First-principles data

Within r2SCAN+rVV10, tetragonal Au2Hg2Te4Zn (I-42m) is found to have a formation energy of -0.10 eV per atom.
rhombohedral Bi3PbSb6 (R3m) was studied in r2SCAN+rVV10, where its calculated band gap equals 0.00 eV.
In the lab, BaO3Sn (Pm-3m) shows a thermal conductivity of 9.7 W/(m K) (polycrystal, 95% dense, 295 K, from thermal diffusivity and heat capacity) and a thermal conductivity of 9.7 W/(m K) (cubic, ceramic, 298 K, about 95% dense, laser flash). cubic BaO3Sn was studied in DFT-r2SCAN, where its lattice thermal conductivity along a at 300 K by the Boltzmann equation in r2SCAN equals 8.42 W/(m K), its lattice thermal conductivity along b at 300 K by the Boltzmann equation in r2SCAN equals 8.42 W/(m K), its lattice thermal conductivity along c at 300 K by the Boltzmann equation in r2SCAN equals 8.42 W/(m K), its free path beyond which half of the heat is carried at 300 K by the Boltzmann equation in r2SCAN equals 15.6 nm, its mean lattice thermal conductivity with one isotope of each element at 300 K by the Boltzmann equation in r2SCAN equals 8.51 W/(m K) and its share of the heat-carrying phonons' scattering that is by four-phonon collisions at 300 K by the Boltzmann equation in r2SCAN equals 12.0 %.
Within Boltzmann equation in the hybrid HSE06, skutterudite CeFe4P12 is found to have a mean width of the phonons, as a share of their frequency, at 300 K by the Boltzmann equation in HSE06 of 0.20 %.
ZnTiMoO6 (P-421m) was studied in r2SCANh, where its magnetic moment equals 0.00 μB per atom.
Ga3AsS3 (R3m) (temperature: 300) was studied in r2SCAN+rVV10, where its lattice thermal conductivity in its best direction at 300 K by the Boltzmann equation in r2SCAN equals 15.12 W/(m K), its mean lattice thermal conductivity with one isotope of each element at 300 K by the Boltzmann equation in r2SCAN equals 14.31 W/(m K), its share of the heat-carrying phonons' scattering that is by four-phonon collisions at 300 K by the Boltzmann equation in r2SCAN equals 6.5 %, its free path beyond which half of the heat is carried at 300 K by the Boltzmann equation in r2SCAN equals 91.4 nm, its lattice thermal conductivity along a at 300 K by the Boltzmann equation in r2SCAN equals 13.46 W/(m K) and its lattice thermal conductivity along b at 300 K by the Boltzmann equation in r2SCAN equals 13.46 W/(m K).
MnBe2 (Fd-3m) was studied in DFT-r2SCAN, where its magnetic moment equals 0.00 μB per atom.
rhombohedral C3GaInTi5 (R3m) was studied in DFT-PBEsol, where its formation energy equals -0.83 eV per atom.
Co2PdSn4 (R-3m) was studied in DFT-PBEsol, where its volume equals 18.5 Å³ per atom.
monoclinic Cs2Hg2Se6SiZn (C2/c) was studied in DFT-HSE06, where its calculated band gap equals 2.09 eV.
Within DFT-r2SCAN, hexagonal BaN6Re3 (P-62m) is found to have a magnetic moment of 0.00 μB per atom.
Measurements on AlBO3 (R-3c) find a volume of 7.91 Å³/atom (diffraction). calcite-type AlBO3 was studied in r2SCAN+rVV10, where its volume equals 7.8 Å³ per atom.